1. CaY (#221), under uniaxial strain of -3% in the [110] direction, other dimensions fixed: PBE minimum optical phonon frequency ω_min at the Γ point (imaginary modes negative) 170.5 cm⁻¹
2. In7P5As2 (#160), under uniaxial strain of +2.4% in the [0001] direction, other dimensions fixed: MACE-MPA-0 (machine-learned potential) energy difference ΔE with respect to the unstrained lattice 5.361 meV per atom, uniaxial tensile stress (negative in compression) 2.547 GPa
3. AgBiPCl (Pmn21): HSE06 calculated E_gap 0.87 eV
4. hcp Zn: PBE+D3(BJ) N(E) within ~0.2 eV of EF 0.187 states/eV per atom, mean Fermi speed 14.90 10⁵ m/s
5. Zn6SSe2Te3 (#156): Stillinger-Weber (force field) second-order elastic constant C44 27.58 GPa, ν (Hill average) 0.322, polycrystalline longitudinal elastic wave velocity vl 4.913 km/s, transverse sound velocity vt of the polycrystalline aggregate 2.518 km/s, θD from elastic constants 286.6 K
6. MnFe2 (#65), biaxially strained by +1.5% in the (001) plane, cell otherwise fixed: LDA net magnetic moment μ 1.69 Bohr magnetons per atom
7. NbTaAl6 (#12), biaxially strained by +2% in the (001) plane: PBEsol average volume per atom 16.1 A^3/atom
8. InN (F-43m): GFN1-xTB (tight binding) average volume per atom 17.4 A^3/atom [lab value: InN (P63mc): volume = 15.39 Å³/atom (diffraction)]
9. Ga5AsSb4 (#119), biaxially strained by +1% in the (110) plane: PBE ε⊥ (normal to the (110) plane) -0.859 %
10. Ru2MoSi6 (#71): PET-OMat-S (machine-learned potential) modulus of rigidity (Hill average) 65.90 GPa, modulus of elasticity (Hill average) 175.8 GPa, ν (Hill average) 0.334, polycrystalline longitudinal elastic wave velocity vl 6.429 km/s, transverse sound velocity vt of the polycrystalline aggregate 3.210 km/s, θD from elastic constants 450.7 K
11. hcp Co (P63/mmc), +0.8% biaxial strain in the (0001) plane: MEAM (force field) energy difference ΔE with respect to the unstrained lattice 1.617 meV per atom, average of the two in-plane principal stresses (tension taken as positive) 2.870 GPa
12. Al2PN (#115): PBE minimum optical phonon frequency ω_min at the Γ point (imaginary modes negative) 211.3 cm⁻¹